Computed values

In2GaAs3 (space group I-4m2, No. 119) / DFT-HSE06 / calculated E_g: 0.6 eV
Li2ZnSnS4 (space group Pc, No. 7) / DFT-HSE06 / calculated E_g: 3.4 eV; vs measured: band gap = 2.87 eV (powder, diffuse reflectance)
Ca5FeSi6O18 (space group P-1) / DFT-HSE06 / calculated E_g: 4.0 eV
LiSnCl3 (space group R-3) / r²SCAN+rVV10 / calculated E_g: 3.4 eV
ZnAlON (space group P3m1, No. 156) / DFT-HSE06 / calculated E_g: 3.8 eV
As4Se3 (space group R-3m, No. 166) / r²SCAN+D4 / calculated E_g: 0.0 eV
ordered Ba0.5Ca0.5Cl2 (space group P2/c, No. 13) / DFT-HSE06 / calculated E_g: 6.8 eV
TcBe4Cd3Sn8P16 (space group I-4, No. 82) / DFT-HSE06 / calculated E_g: 0.0 eV
TaWN (space group P4/nmm, No. 129) / DFT-HSE06 / calculated E_g: 0.0 eV
Hg11Cd12FeO24 (space group C2/m, No. 12) / DFT-HSE06 / calculated E_g: 1.9 eV
Cd15NiO16 (space group Im-3m, No. 229) / DFT-HSE06 / calculated E_g: 0.9 eV
InTaO4 (space group C2/m, No. 12) / DFT-HSE06 / calculated E_g: 5.2 eV
MoZn3 (space group Pm-3m) / DFT-r2SCAN / calculated E_g: 0.0 eV
HfS3 (space group P21/m, No. 11) / DFT-HSE06 / calculated E_g: 2.0 eV; vs measured: optical gap = 2.8 eV (ZrSe3 type, optical absorption)
Ba6La2Ga4O15 (space group Cc, No. 9) / DFT-HSE06 / calculated E_g: 5.2 eV
AlTi2O5 (space group Cmcm) / DFT-HSE06 / calculated E_g: 0.4 eV
PrCd3P3 (space group P63/mmc, No. 194) / r²SCAN+rVV10 (remark: 4f levels left out) / calculated E_g: 0.6 eV
Zr12Sn3VO32 (space group I-42m) / DFT-HSE06 / calculated E_g: 2.8 eV
Mg7Fe(O2)8 (space group R-3) / DFT-HSE06 / calculated E_g: 3.3 eV
ordered Mg0.25Zn0.75O (space group Cm, No. 8) / DFT-HSE06 / calculated E_g: 3.1 eV; vs measured: Mg0.25Zn0.75O (alloy, wurtzite, P63mc): band gap = 3.8 eV (film, 300 K, optical absorption)
HfSe2 (space group R-3m) / an optimally tuned hybrid with spin-orbit coupling / calculated E_g: 1.2 eV; vs measured: HfSe2 (P-3m1): band gap = 1.1 eV
ordered Mg0.6Hg0.4Se (space group Imm2, No. 44) / G0W0 with spin-orbit coupling / calculated E_g: 2.2 eV
Na4SiO4 (space group P-1, No. 2) / r²SCANh / calculated E_g: 4.8 eV
PrPt5 (space group P6/mmm, No. 191) / DFT-r2SCAN (remark: 4f levels left out) / calculated E_g: 0.0 eV